DFT results

Crystal, Space group, System, experimental value, Method, E_vac − E_F [eV]
pyrite PdSe2, -, "(001)-oriented surface, t_film = 12.2 Å", "PdSe2 (puckered pentagonal layered, Pbca): work function = 4.88 eV (film, 20 layers, Kelvin probe force microscopy)", RPBE, 4.66
PdAu, Pm-3m, "(110)-oriented surface, t_film = 11.4 Å", -, LDA, 5.55
PtAl2, -, "(110) film, about 8 Å thick, with In for the outermost Al", -, r²SCAN, 4.38
NiH, Fm-3m, "(001) surface, 7.3 Å film", -, PBEsol, 4.98
Hf4ZrC5, C2/m, "(110)-oriented surface, t_film = 12.3 Å", -, PBEsol, 3.74
hexagonal close-packed Ti, -, "(10-10)-oriented surface, t_film = 15.1 Å", Ti (P63/mmc): work function = 4.33 eV, LDA, 3.92
BaNi2As2, C2/m, "(001)-oriented surface, t_film = 7.9 Å", -, PBE, 4.00
CoVP2, P63/mmc, "(11-20)-oriented surface, t_film = 4.9 Å", -, PBE, 4.90
dhcp Co, P63/mmc, "(0001)-oriented surface, t_film = 6.0 Å", "Co (hcp, P63/mmc): work function = 5.1 eV ((0001) face, 300 K, photoemission)", PBEsol, 5.17
CuZnS2, P3m1, "(11-20)-oriented surface, t_film = 7.3 Å", -, PBEsol, 5.86
antifluorite Be2B, Fm-3m, "(111) surface, 15.8 Å film", -, PBEsol, 4.19
WSe2, -, "Nb_W center in a sheet, with 25% niobium", -, r2SCAN+D3(BJ)-ATM, 5.44